First-principles data

Formula	Space group	Case	Method	Mean atomic volume [A^3/atom]	experiment
WC-type MoP	-	-1% [11$\bar{2}$0] uniaxial strain	MACE-MPA-0 (machine-learned potential)	14.1	unstrained MoP (P-6m2): volume = 14.35 Å³/atom (diffraction)
Ta$_{3}$VO$_{10}$	Pm	-	MACE-MPA-0 (machine-learned potential)	13.8	-